formula; space group; system; theory; remark; result; experiment
Hf2GaN; P63/mmc; +1.5% uniaxial strain along [1-100]; DFT-r2SCAN; -; volume 15.5 Å³ per atom; -
In3GaSe3S; R3m; +1.5% shear strain between [1-100] and [0001]; PBE0; -; calculated smallest direct gap 1.877 eV; -
HfPtS8Sn2; #12; -; DFT-HSE06; -; calculated band gap 1.62 eV; -
K2H6SiO6; R-3; -; DFT-PBEsol; -; "lowest optical phonon at the zone centre (negative if imaginary) 100.8 cm⁻¹; mean electronic relative permittivity 2.672; long-wavelength refractive index (mean over directions) 1.635; birefringence (extraordinary less ordinary index) 0.019"; -
InGa4Sb5; I-4m2; -; DFT-r2SCAN; -; volume 30.1 Å³ per atom; -
BCu3Mg; #221; -; DFT-PBEsol; -; "density of states within about 0.2 eV of the Fermi level 0.322 states/eV per atom; Drude plasma energy (mean over directions) 5.276 eV; resistivity times mean free path, ρλ (mean over directions) 12.48 10⁻¹⁶ Ω m²"; -
Ti2S; P63/mmc; -; DFT-r2SCAN; -; "density 4.405 g/cm³; mean distance to the nearest neighbour 2.467 Å; lattice constant a 3.203 Å; lattice constant c 10.84 Å; mean distance from the S site to its 6 nearest neighbours 2.467 Å"; Ti2S (Pnnm): density = 4.8 g/cm³
Al2IrPt2; #164; 10 GPa; DFT-HSE06; -; calculated band gap 0.00 eV; -
BiI6Na2Tl; #146; -; DFT-PBEsol; -; "hole mass (harmonic mean over directions) 0.577 m_e; shear modulus (Hill average) 4.23 GPa; Young's modulus (Hill average) 11.52 GPa; elastic constant C11 18.18 GPa; elastic constant C12 11.06 GPa; elastic constant C13 11.85 GPa"; -
MgO3Ti; #36; -; DFT-HSE06; -; calculated smallest direct gap 4.114 eV; MgO3Ti (R-3): band gap = 3.7 eV (298 K)
HfOS; P4/nmm; -; WC; -; calculated band gap 1.02 eV; -
MgAgBr3; R-3; -; DFT-PBEsol; -; "elastic constant C13 6.29 GPa; elastic constant C33 12.11 GPa; elastic constant C44 2.29 GPa; Poisson's ratio (Hill average) 0.326"; -
B4TaV; #71; -; DFT-r2SCAN; -; volume 8.5 Å³ per atom; -
F6FeIn; #2; -; DFT-PBEsol; -; elastic Debye temperature 328.9 K; -
Cd2Se3Zn; #156; -1% [0001] uniaxial strain; DFT-HSE06; -; volume 26.9 Å³ per atom; -
ordered In0.75Al0.25As0.75Sb0.25; #25; -; PET-MAD-S 1.6 (machine-learned potential); -; elastic Debye temperature 247.5 K; -
rock-salt CaO; Fm-3m; +2% biaxial strain in the (110) plane, other dimensions held; PBEsol0; -; "calculated smallest direct gap 6.364 eV; energy relative to the unstrained cell 9.656 meV/atom; mean in-plane stress, positive in tension 5.460 GPa"; unstrained CaO (NaCl structure, Fm-3m): smallest direct gap = 6.88 eV (2 K, at X)
Ba4ISbTe2; #139; -; DFT-r2SCAN; -; "lattice constant a 7.075 Å; lattice constant c 14.30 Å; density 4.886 g/cm³; mean distance to the nearest neighbour 3.476 Å"; -
LuNaS2; #166; -3% isotropic strain within the (0001) plane; DD-RSH-CAM; -; calculated band gap 3.67 eV; -
1T-HfS2; P-3m1; at 1 GPa; DFT (LDA); -; lowest optical phonon at the zone centre (negative if imaginary) 157.9 cm⁻¹; -
P2PdPtSr2; #7; -; DFT-PBEsol; without LO-TO splitting; highest zone-center phonon frequency 336 cm⁻¹; -
Ge2S2Se4Te; #5; -; DFT-HSE06; doubtful; calculated band gap 0.41 eV; -
SeZn; #194; -; r²SCAN+SOC; -; volume 19.0 Å³ per atom; SeZn (F-43m): volume = 22.55 Å³/atom (diffraction)
chalcopyrite As2CdSi; -; -; DFT-r2SCAN; without LO-TO splitting; highest zone-center phonon frequency 385 cm⁻¹; -